First-principles data

Q: What does PBE give for hexagonal WSi2 in P6_422?
A: The a-axis length is 4.614 Å, the lattice parameter c is 6.646 Å, the mass density is 9.757 g cm⁻³, the average nearest-neighbour interatomic distance is 2.579 Å and the minimum interatomic distance is 2.573 Å.
When WSi2 (P6422) is measured, a = 4.614, c = 6.414 Å (hexagonal) and the density is 10.12 g/cm³ (CrSi2 type (C40), X-ray density).

Task: estimate the PBEsol result for Ti8C5 in R-3m.
Answer: a-axis length 6.076 Å and lattice parameter c 14.73 Å
In experiments on Ti8C5 (R-3m), a = 6.115, c = 14.9 Å (trigonal ordered).

Task: estimate the PBEsol result for diamond-cubic Ge.
Answer: a-axis length 5.676 Å, mass density 5.276 g cm⁻³, average nearest-neighbour interatomic distance 2.458 Å and average distance from Ge to its 4 nearest neighbors 2.458 Å
Experiment gives it a = 5.657 Å (diamond) and a density of 5.32 g/cm³ (fcc, 293 K).

Task: estimate the PBE result for CsCl-type RuSi.
Answer: a-axis length 2.935 Å, mass density 8.480 g cm⁻³, average nearest-neighbour interatomic distance 2.542 Å and minimum interatomic distance 2.542 Å
Experimentally, RuSi (Pm-3m) has a = 2.9 Å (α, CsCl type) and a density of 8.5 g/cm³ (β, B2).

Q: What does PBE+D3(BJ) give for NiBrI in R3m?
A: The a-axis length is 3.784 Å and the lattice parameter c is 18.27 Å.

Task: estimate the r2SCAN result for a Sb substitutional on Ge in antifluorite Mg2Ge (substitution level 1/8).
Answer: a-axis length 6.406 Å, average distance from the dopant site to its 8 nearest neighbors 2.930 Å and relative change in volume per atom 2.524 %

Task: estimate the PBEsol result for InGaAs2 in Cm.
Answer: a-axis length 13.78 Å, b 4.156 Å, lattice parameter c 7.219 Å and conventional unit cell angle β 99.92 deg

Q: What does PBEsol give for a Mg substitutional on Zn in Ir2ZnB2 in I4/mmm (substitution level 1/5)?
A: The a-axis length is 2.958 Å, the lattice parameter c is 12.69 Å, the average distance from the dopant site to its 12 nearest neighbors is 2.756 Å and the relative change in volume per atom is 0.787 %.

Task: estimate the PBEsol result for an In substitutional on Sn in ZnSnO3 in C2/m (substitution level 1/6).
Answer: a-axis length 11.07 Å, b 3.236 Å, lattice parameter c 8.020 Å, average distance from the dopant site to its 6 nearest neighbors 2.169 Å and relative change in volume per atom -0.846 %

Task: estimate the PBEsol result for B1 PbSe.
Answer: a-axis length 6.106 Å, mass density 8.348 g cm⁻³, average nearest-neighbour interatomic distance 3.053 Å and average distance from Pb to its 6 nearest neighbors 3.053 Å
Experimentally, PbSe (Fm-3m) has a = 6.117 Å (NaCl type, 300 K) and a density of 8.1 g/cm³ (300 K).

Task: estimate the r2SCAN result for PdZn3 in P-6m2.
Answer: a-axis length 2.814 Å and lattice parameter c 8.400 Å

Task: estimate the PBE result for Al substituting for Si (site 1 of 5) in Si5GeN8 in Pm (1 in 10).
Answer: a-axis length 7.796 Å, b 2.968 Å, lattice parameter c 7.789 Å, average distance from the dopant site to its 4 nearest neighbors 1.837 Å and relative change in volume per atom 1.715 %

Task: estimate the r2SCAN result for Ga substituting for Sn in Si2GeSn in R3m (1 in 7).
Answer: a-axis length 4.054 Å, lattice parameter c 20.02 Å, average distance from the dopant site to its 4 nearest neighbors 2.395 Å and relative change in volume per atom -1.894 %

Task: estimate the r2SCAN result for Ge substituting for P in Al4PAs3 in R3m (1 in 4).
Answer: a-axis length 3.986 Å, lattice parameter c 39.23 Å, average distance from the dopant site to its 4 nearest neighbors 2.464 Å and relative change in volume per atom 1.059 %

Q: What does r2SCAN give for an In substitutional on Si in LiRh2Si2 in P4/mbm (substitution level 1/12)?
A: The a-axis length is 7.038 Å, the lattice parameter c is 2.767 Å, the average distance from the dopant site to its 11 nearest neighbors is 2.711 Å and the relative change in volume per atom is 2.489 %.

Q: What does r2SCAN give for SnGe3O8 in C2/m?
A: The a-axis length is 8.956 Å, the b is 5.940 Å, the lattice parameter c is 4.514 Å, the mass density is 6.425 g cm⁻³, the average nearest-neighbour interatomic distance is 1.903 Å and the conventional unit cell angle β is 90.81 deg.

Q: What does r2SCAN give for HfTiO4 in I41md?
A: The a-axis length is 6.667 Å and the lattice parameter c is 6.170 Å.

Q: What does PBE give for a Bi substitutional on Pb in PbSiC2 in R3m (doped with 14.3% bismuth, biaxially strained by -1% in the ordered crystal's own (0001) plane)?
A: The a-axis length is 3.384 Å, the lattice parameter c is 17.27 Å, the average distance from the dopant site to its 4 nearest neighbors is 2.265 Å and the relative change in volume per atom is 1.127 %.

Task: estimate the PBE result for Zn substituting for B in InBP2 in P-4m2 (1 in 8).
Answer: a-axis length 3.641 Å, lattice parameter c 5.617 Å, average distance from the dopant site to its 4 nearest neighbors 2.417 Å and relative change in volume per atom 3.024 %

Task: estimate the r2SCAN result for a S substitutional on As (site 2 of 2) in Ga3P2As in Cm (substitution level 1/6).
Answer: a-axis length 12.90 Å, b 3.898 Å, lattice parameter c 11.07 Å, average distance from the dopant site to its 4 nearest neighbors 2.454 Å and relative change in volume per atom -0.237 %

Task: estimate the PBEsol result for a sheet of HfSTe.
Answer: a-axis length 3.736 Å and distance between the outermost atomic planes 3.206 Å

Q: What does PBE give for hcp Cd (remark: doubtful: the k-mesh, or the interpolation on it, may be too coarse)?
A: The a-axis length is 3.000 Å and the lattice parameter c is 5.917 Å.
In the lab, it shows a = 2.98, c = 5.62 Å (hcp, 298 K).

Task: estimate the r2SCAN result for a F substitutional on N (site 1 of 3) in Ti6CN5 in P-1 (substitution level 1/10).
Answer: a-axis length 3.021 Å, b 5.236 Å, lattice parameter c 7.987 Å, average distance from the dopant site to its 6 nearest neighbors 2.293 Å and relative change in volume per atom 1.676 %

Task: estimate the PBEsol result for an Al substitutional on Mn in H4MnO2Cl2 in C2/m (substitution level 1/4) (remark: not the ground state).
Answer: a-axis length 7.795 Å, b 8.244 Å, lattice parameter c 3.514 Å, average distance from the dopant site to its 2 nearest neighbors 1.886 Å and relative change in volume per atom -4.245 %